{"formula": "Hg2SSe", "sg": "P3m1", "case": "-2% biaxial strain in the (0001) plane", "xc": "Stillinger-Weber (force field)", "lowest Γ-point phonon frequency excluding acoustic modes (imaginary reported as negative) [1/cm]": 49.81}
{"formula": "CsCaBr3", "sg": "Pm-3m", "case": "constrained to the CsPbBr3 lattice", "xc": "MACE-MPA-0 (machine-learned potential)", "lowest Γ-point phonon frequency excluding acoustic modes (imaginary reported as negative) [1/cm]": 12.95}
{"formula": "SnMoS4", "sg": "P-6m2", "case": "+1% biaxial strain parallel to (0001)", "xc": "PBE+D3(BJ)", "lowest Γ-point phonon frequency excluding acoustic modes (imaginary reported as negative) [1/cm]": 27.18}
{"formula": "ordered PbZr0.5Ti0.5O3", "sg": "P4mm", "xc": "DFT-PBE", "lowest Γ-point phonon frequency excluding acoustic modes (imaginary reported as negative) [1/cm]": 46.02, "mean electronic dielectric constant ε_∞": 6.168, "orientationally averaged refractive index in the long-wavelength limit": 2.483, "linear birefringence (e-ray index minus o-ray index)": -0.084, "measured": "PbZr0.5Ti0.5O3 (alloy, P4mm): refractive index 2.54 (film, ellipsometry at 633 nm); PbZr0.5Ti0.5O3 (perovskite, P4mm): electronic permittivity 5.64 (film, spectroscopic ellipsometry)"}